At the PBEsol level, RbLi2AcBi2 [C2/m] shows a theoretical electronic band gap of 0.70 eV.
At the HSE12s level, the (0001) surface of La2Pd6B [P-3m1] (5.3 Å film) shows a theoretical electronic band gap of 0.00 eV.
According to HSE12, the (0001) surface plane of MgMn2F6 [R-3, rhombohedral] (15.2 Å thick layer) (remark: doubtful: the cell's symmetry or starting geometry may have kept it from a lower structure) has a theoretical electronic band gap of 5.27 eV.
According to HSE06, the (100) surface plane of BaPdGeSi2 [I4mm, tetragonal] (4.4 Å thick layer) has a theoretical electronic band gap of 0.00 eV.
According to r²SCAN, NbMoW5 [Cm, monoclinic] has a theoretical electronic band gap of 0.00 eV.
According to HISS, SiSe [Cmc21] has a theoretical electronic band gap of 1.27 eV.
According to HSE06, the (110) surface plane of Mg2ZrRh [P4mm, tetragonal] (9.2 Å thick layer) has a theoretical electronic band gap of 0.00 eV.
At the HSE06 level, NiSnSb [R-3m, rhombohedral] shows a theoretical electronic band gap of 0.00 eV.
At the PBEsol level, the (11-20) surface plane of Ni2AgCuIn2 [P3m1, trigonal] (8.7 Å thick layer) shows a theoretical electronic band gap of 0.00 eV.
According to HSE06, a slab cut parallel to the (0001) plane of Mg4PdAu2 (thickness ≈ 15 Å, indices referred to the ordered cell, Ag substituted for the outermost Mg) has a theoretical electronic band gap of 0.00 eV.
According to r²SCAN, K2CuNbSe4 [Fddd, orthorhombic] has a theoretical electronic band gap of 1.88 eV.
At the LDA level, TiCrN [P4/nmm, tetragonal] shows a theoretical electronic band gap of 0.00 eV.
According to rev-vdW-DF2, Mo5S7SeTe2 [Cm] has a theoretical electronic band gap of 0.78 eV.
At the r²SCAN level, Sr2CuCrO3S [P4/nmm, tetragonal] shows a theoretical electronic band gap of 1.25 eV.
According to SOGGA, the (101) surface plane of Ti5Mn4Cu [P4/mmm, tetragonal] (11.6 Å thick layer) (remark: doubtful) has a theoretical electronic band gap of 0.00 eV.
At the LDA level, CdHg2Zn2Te5 [I-4m2, tetragonal] (remark: doubtful: the gap is so narrow that the bands may be crossed or inverted) shows a theoretical electronic band gap of 0.10 eV.
At the PBEsol level, a slab cut parallel to the (001) plane of Au2Cu3 (~15 Å thick, outermost Au replaced by Ag) shows a theoretical electronic band gap of 0.00 eV.
According to HLE16, the (0001) surface plane of BiF3 [P-3c1, trigonal] (10.7 Å thick layer) has a theoretical electronic band gap of 5.85 eV.
According to optPBE-vdW, Y2GaGe2 [C2/m, monoclinic] has a theoretical electronic band gap of 0.00 eV.
According to HISS, the (110) surface plane of Nb3Au [P4/mmm, tetragonal] (7.1 Å thick layer) has a theoretical electronic band gap of 0.00 eV. As measured, bulk Nb3Au (A15, Pm-3n) has a band gap of 0 eV (a metal, no gap).
According to r²SCAN, the (100) surface plane of BaSF [C2/m, monoclinic] (11.7 Å thick layer) has a theoretical electronic band gap of 2.50 eV. In experiments on bulk BaSF (C2/m), the band gap is 2.7 eV (optical reflectance).
According to HSE06, HHgOF [Pmn2_1, orthorhombic] has a theoretical electronic band gap of 1.76 eV.
At the HSE06 level, Ti4Co3IrAs4 [P-43m, cubic] shows a theoretical electronic band gap of 1.37 eV.
At the HSE06 level, MgTaRh2 [I4/mmm, tetragonal] shows a theoretical electronic band gap of 0.00 eV.
At the HSE06 level, the (10-10) surface of Mg6MnGa2 [P-62m] (20.8 Å film) (remark: not the ground state) shows a theoretical electronic band gap of 0.00 eV.
At the HSE06+D3 level, HfSn2Se6 [R-3] shows a theoretical electronic band gap of 1.03 eV.
At the HSE06 level, the (010) surface plane of Cd3Hg2S4Te [Imm2, orthorhombic] (8.5 Å thick layer) shows a theoretical electronic band gap of 1.25 eV.
At the MN12-SX level, Cr4BC [I422, tetragonal] shows a theoretical electronic band gap of 0.00 eV.
According to HISS, PdFeOTe [P4/nmm, tetragonal] has a theoretical electronic band gap of 0.00 eV.
According to LDA, Pd3Ni3Ag2AuIn6 [R3] has a theoretical electronic band gap of 0.00 eV.
According to optB86b-vdW, BaAgSbSe3 [P2_1/m, monoclinic] has a theoretical electronic band gap of 0.71 eV.
According to r²SCAN, the (10-11) surface plane of TaNiSi [R-3m, rhombohedral] (13.2 Å thick layer) has a theoretical electronic band gap of 0.00 eV.